Calculations on Sc2YAlN4 [P4mm, #99] with PBEsol (remark: doubtful: two programs disagree under PBEsol; without LO-TO splitting) yield an ω_max(Γ) of 742 cm⁻¹.

Calculations on Ba2MgIn3 [Cm, #8] with PET-MAD-S 1.6 (machine-learned potential) (remark: without LO-TO splitting) yield an ω_max(Γ) of 211 cm⁻¹.

With PBEsol, we obtain for Ruddlesden-Popper distrontium titanate [I4/mmm, #139] (+0.5% biaxial strain in the (110) plane) (remark: without LO-TO splitting) an ω_max(Γ) of 550 cm⁻¹. In the lab, unstrained Sr2TiO4 (I4/mmm) shows a highest zone-centre phonon of 578 cm⁻¹ (powder, Raman).

With optB88-vdW, we obtain for AlAsSiSe [P3m1, #156] (-1% uniaxial strain along [11-20]) (remark: without LO-TO splitting) an ω_max(Γ) of 490 cm⁻¹.

Calculations on HfCoNiSi2 [I-4m2, #119] with HSE06 (remark: without LO-TO splitting) yield an ω_max(Γ) of 504 cm⁻¹.

With r2SCAN, we obtain for PbSi2CGe2 [P3m1, #156] (+1% biaxial strain in the (11-20) plane) (remark: without LO-TO splitting) an ω_max(Γ) of 723 cm⁻¹.

Calculations on IrPd [P-6m2, #187] with HSE06 (remark: without LO-TO splitting) yield an ω_max(Γ) of 206 cm⁻¹.

Calculations on Ru3Al2Sn [P-3m1, #164] with HSE06 (remark: without LO-TO splitting) yield an ω_max(Γ) of 304 cm⁻¹.

Calculations on Cu2Zn4AlSi [P-6m2, #187] with PBEsol (remark: without LO-TO splitting) yield an ω_max(Γ) of 346 cm⁻¹.

With PBEsol, we obtain for TaNbAsP [Pmm2] (-1% biaxial strain in the (001) plane) (remark: without LO-TO splitting) an ω_max(Γ) of 389 cm⁻¹.

With LDA, we obtain for HfReSe2Te2 [P-6m2] (remark: without LO-TO splitting) an ω_max(Γ) of 252 cm⁻¹.

Calculations on TaVCrRu [P4mm] with r2SCAN (remark: without LO-TO splitting) yield an ω_max(Γ) of 343 cm⁻¹.

With MACE-MPA-0 (machine-learned potential), we obtain for MgHgZn3Se5 [R3m, #160] (remark: without LO-TO splitting) an ω_max(Γ) of 296 cm⁻¹.

Calculations on BeCdO2 [Pmn21] with PBEsol (remark: without LO-TO splitting) yield an ω_max(Γ) of 816 cm⁻¹.

With HSE06, we obtain for CaCd2Zn2Te5 [R3m, #160] (-0.75% uniaxial strain along [0001]) (remark: without LO-TO splitting) an ω_max(Γ) of 232 cm⁻¹.

Calculations on NbW [Fd-3m, #227] (-1% uniaxial strain along [001]) with PBEsol (remark: without LO-TO splitting) yield an ω_max(Γ) of 255 cm⁻¹.

Calculations on Hf2N2Se [Immm, #71] with PET-OMat-S (machine-learned potential) (remark: without LO-TO splitting) yield an ω_max(Γ) of 653 cm⁻¹.

With r2SCAN, we obtain for Ta3PdZn2 [P4/mmm, #123] (remark: without LO-TO splitting) an ω_max(Γ) of 231 cm⁻¹.

Calculations on CdZn3Se3Te [R3m, #160] with PBEsol (remark: without LO-TO splitting) yield an ω_max(Γ) of 233 cm⁻¹.

With PET-OMAD-S (machine-learned potential), we obtain for Ir2PdZn3 [Cmmm, #65] (remark: without LO-TO splitting) an ω_max(Γ) of 236 cm⁻¹.

Calculations on Al5P2As3 [I-4m2, #119] (-2% biaxial strain in the (110) plane) with PBEsol (remark: without LO-TO splitting) yield an ω_max(Γ) of 445 cm⁻¹.

With PET-MAD-S 1.6+D3(BJ) (machine-learned potential), we obtain for Mg2AgInTe4 [I-42m, #121] (remark: without LO-TO splitting) an ω_max(Γ) of 259 cm⁻¹.

Calculations on Pb2Zn2BiSbF2 [P4mm, #99] with PET-MAD-S 1.6 (machine-learned potential) (remark: without LO-TO splitting) yield an ω_max(Γ) of 214 cm⁻¹.

With PBEsol, we obtain for SrAl4S7 [C2/c, #15] (-1% uniaxial strain along [010]) (remark: without LO-TO splitting) an ω_max(Γ) of 519 cm⁻¹.